First-principles data

Compound	Symmetry	Case	Functional	Remark	Result	experimental value
Ca₄TeSe₃	R-3m, rhombohedral	at the lattice parameters of Sr₄TeSe₃	r2SCAN+D3(BJ)-ATM+SOC	-	calculated energy gap 2.01 eV	-
Pd₅Mg	P-62m, hexagonal	-	r²SCAN	-	density ρ 10.18 g/cm3; mean NN distance 2.771 Å; lattice parameter a 4.813 Å; c 4.524 Å; average of the 12 shortest interatomic distances from the Mg site 2.780 Å	-
Ge₂TeS₂	Cc, monoclinic	-	PBEsol	-	calculated energy gap 0.97 eV	-
PdZr₂Sb₃	P-4m2, tetragonal	-	r²SCAN	without LO-TO splitting	highest optical phonon frequency at Γ 192 cm-1	-
lithium niobite (LiNbO₂)	-	-2% uniaxial strain parallel to [11-20]	evGW@r2SCAN	-	calculated minimum direct energy gap 2.610 eV	-
MgGe3S2Se2	R-3m	-	MACE-MPA-0 (machine-learned potential)	-	compression modulus 66 GPa	-
CsCaCO3F	P-6m2	-	r2SCAN+D4	-	volume per atom 16.0 Å^3/atom	CsCaCO3F (P-62m): volume 16.19 Å³/atom (293 K, diffraction)
RuHf₂N₃	Immm, orthorhombic	at the lattice parameters of Hf₂NbN₃	PBEsol	-	density of electronic states g(E) within roughly 0.2 eV on either side of the Fermi level 0.248 states/eV per atom	-
AlB2-type titanium diboride	P6/mmm, hexagonal	+2.4% biaxial strain parallel to (10-10), zero out-of-plane strain	PBEsol	without LO-TO splitting	highest optical phonon frequency at Γ 881 cm-1	-
Al₂GaP₂As	P3m1, trigonal	+2% uniaxial strain parallel to [11-20]	rSCAN	-	volume per atom 21.5 Å^3/atom	-
SnCdAg₂S₂Se₂	Fmm2, orthorhombic	-	r2SCANh	-	calculated minimum direct energy gap 0.876 eV	-
NiCuTe	F-43m	at 20 GPa	TM	-	density of electronic states g(E) within roughly 0.2 eV on either side of the Fermi level 0.406 states/eV per atom; mean carrier speed at the Fermi energy 7.407 10⁵ m/s	-
L12 Ni₃Ge	Pm-3m, cubic	-4.5% biaxial strain parallel to (111), zero out-of-plane strain	LDA	without LO-TO splitting	highest optical phonon frequency at Γ 397 cm-1	-
Ga₂PAs	P3m1, trigonal	[11-20]–[1-100] shear strain: +3.38%	PBEsol	-	strain-induced change in total energy 3.682 meV per atom; shear stress τ 1.634 GPa	-
Sn₂SSeTe₂	P3m1, trigonal	biaxially strained by -2% in the (0001) plane	rVV10	-	volume per atom 28.4 Å^3/atom	-
Zr2LiS4	P2/m	-	r²SCAN	-	electron-phonon resistivity at 300 K 79.8 uOhm cm	-